ordered Mg0.25Cd0.125Zn0.625O (R3m) by PBE -> formation energy -1.63 eV per atom
TiSiC2 (P3m1) by SevenNet-l3i5 (machine-learned potential) -> bulk modulus 180 GPa
ZnSiO3 (Cm), +2% biaxial strain in the (001) plane by PBEsol -> energy relative to the unstrained cell 6.507 meV/atom, mean in-plane stress, positive in tension 5.378 GPa
B3AsSb2 (P3m1) by PBE -> volume 16.9 Å³ per atom
CaCoSi2O6 (C2/c), -1% uniaxial strain along [010] by PBEsol -> lattice constant a 9.906 Å, lattice constant b 8.751 Å, lattice constant c 5.197 Å, density 3.842 g/cm³, mean distance to the nearest neighbour 1.737 Å, shortest distance from Ca to its first shell of neighbours 2.318 Å; vs experiment: CaCoSi2O6 (C2/c): a = 9.806, b = 8.95, c = 5.243 Å (single crystal, single-crystal X-ray diffraction, on the paper's own axes)
W2N (I41/amd) by PBEsol -> density of states within about 0.2 eV of the Fermi level 0.567 states/eV per atom
indium copper oxide InCu7O4 (C2/m), +2.25% isotropic strain within the (001) plane by r2SCAN -> volume 14.3 Å³ per atom
FeS (P4/nmm) by rev-vdW-DF2 -> density 4.603 g/cm³, mean distance to the nearest neighbour 2.165 Å, lattice constant a 3.571 Å, shortest distance from Fe to another atom 2.165 Å; vs experiment: density = 4.3 g/cm³ (mackinawite, natural mineral, minor Ni, calculated from X-ray cell), a = 3.675, c = 5.03 Å (mackinawite, sulfur-deficient FeS1-x, x 0.04-0.07)